Simulation summary

Formula	Symmetry	System	Method	Result	measured
monoclinic ordered Ga0.8Al0.2Sb	#8	+0.8% equibiaxial strain in (11-20)	r2SCAN meta-GGA	lattice constant a 7.590 Å; lattice constant b 4.329 Å; lattice constant c 18.04 Å; density 5.177 g/cm³; mean distance to the nearest neighbour 2.666 Å; shortest distance from Ga to its first shell of neighbours 2.664 Å	-
orthorhombic intermetallic La3Pd4Cu4	#71	+1% axial strain in the [100] direction	r2SCAN meta-GGA	lattice constant a 4.290 Å; lattice constant b 7.010 Å; lattice constant c 14.29 Å; density 8.477 g/cm³; mean distance to the nearest neighbour 2.703 Å; shortest distance from La to its first shell of neighbours 3.023 Å	-
monoclinic MnTiVSe4 (manganese titanium vanadium selenide)	#8	parallel magnetic moments	DFT (PBEsol)	lattice constant a 13.14 Å; lattice constant b 3.427 Å; lattice constant c 6.259 Å; density 6.227 g/cm³; mean distance to the nearest neighbour 2.492 Å	-
orthorhombic intermetallic PtAg3Cu4	#25	-0.75% equibiaxial strain in (010)	r2SCAN meta-GGA	lattice constant a 3.820 Å; lattice constant b 4.010 Å; lattice constant c 7.368 Å; density 11.37 g/cm³; mean distance to the nearest neighbour 2.609 Å; shortest distance from Pt to its first shell of neighbours 2.595 Å	-
orthorhombic intermetallic ZrCuAl	#74	-	r2SCAN meta-GGA	lattice constant a 5.160 Å; lattice constant b 5.245 Å; lattice constant c 7.202 Å; density 6.193 g/cm³; mean distance to the nearest neighbour 2.713 Å	-
monoclinic intermetallic Pd3Cu7	#12	-	r2SCAN meta-GGA	lattice constant a 13.29 Å; lattice constant b 3.742 Å; lattice constant c 5.198 Å; density 10.09 g/cm³; mean distance to the nearest neighbour 2.557 Å; β of the conventional cell 103.5 °	-
orthorhombic intermetallic NiAuSn8	#21	-1% equibiaxial strain in (001)	r2SCAN meta-GGA	lattice constant a 6.379 Å; lattice constant b 11.44 Å; lattice constant c 6.508 Å; density 8.426 g/cm³; mean distance to the nearest neighbour 2.720 Å; shortest distance from Sn to its first shell of neighbours 2.685 Å	-
monoclinic SnS2 (tin sulfide)	#14	-	HSE06+D3	lattice constant a 6.339 Å; lattice constant b 8.835 Å; lattice constant c 6.393 Å; density 3.449 g/cm³; mean distance to the nearest neighbour 2.399 Å; β of the conventional cell 100.4 °	SnS2 (α): density = 4.5 g/cm³
trigonal PbMnWO6 (lead manganese tungsten oxide)	#149	parallel magnetic moments	DFT (PBEsol)	lattice constant a 5.085 Å; lattice constant c 5.308 Å; density 7.571 g/cm³; mean distance to the nearest neighbour 1.966 Å	-
tetragonal intermetallic NbPt6Ga	#123	-	r2SCAN meta-GGA	lattice constant a 3.953 Å; lattice constant c 7.867 Å; density 18.01 g/cm³; mean distance to the nearest neighbour 2.776 Å	-
monoclinic NiVO4 (nickel vanadium oxide)	#12	-	r2SCAN meta-GGA	lattice constant a 11.50 Å; lattice constant b 3.674 Å; lattice constant c 6.492 Å; density 4.399 g/cm³; mean distance to the nearest neighbour 1.758 Å; β of the conventional cell 107.1 °	-
Hf2ZrO	Cc	+0.5% biaxial strain in the (001) plane	r2SCAN meta-GGA	lattice constant a 9.733 Å; lattice constant b 5.639 Å; lattice constant c 6.061 Å; density 10.99 g/cm³; mean distance to the nearest neighbour 2.251 Å; shortest distance from O to its first shell of neighbours 2.239 Å	-
hexagonal UReB3 (uranium rhenium boride)	#194	-	r2SCAN meta-GGA	lattice constant a 5.061 Å; lattice constant c 5.097 Å; density 13.41 g/cm³; mean distance to the nearest neighbour 2.011 Å; shortest distance from B to its first shell of neighbours 1.724 Å; longest distance from B to its first shell of neighbours 1.724 Å	a = 5.083, c = 5.095 Å (diffraction)
monoclinic MgY2Se4 (magnesium yttrium selenide)	#5	-	DFT (PBEsol)	lattice constant a 8.402 Å; lattice constant b 12.65 Å; lattice constant c 5.940 Å; density 3.853 g/cm³; mean distance to the nearest neighbour 2.620 Å	-
In2S2Te	R3m	-1.5% uniaxial strain along [0001]	r²SCAN+D3(BJ)	lattice constant a 3.923 Å; lattice constant c 28.07 Å; density 5.611 g/cm³; mean distance to the nearest neighbour 2.712 Å; shortest distance from Te to its first shell of neighbours 2.819 Å; longest distance from Te to its first shell of neighbours 2.819 Å	-
tetragonal Fe2ZnSi (iron zinc silicide)	#123	+1.5% axial strain in the [001] direction	DFT (PBEsol)	lattice constant a 2.750 Å; lattice constant c 5.829 Å; density 7.726 g/cm³; mean distance to the nearest neighbour 2.388 Å; shortest distance from Zn to its first shell of neighbours 2.524 Å; longest distance from Zn to its first shell of neighbours 2.915 Å	-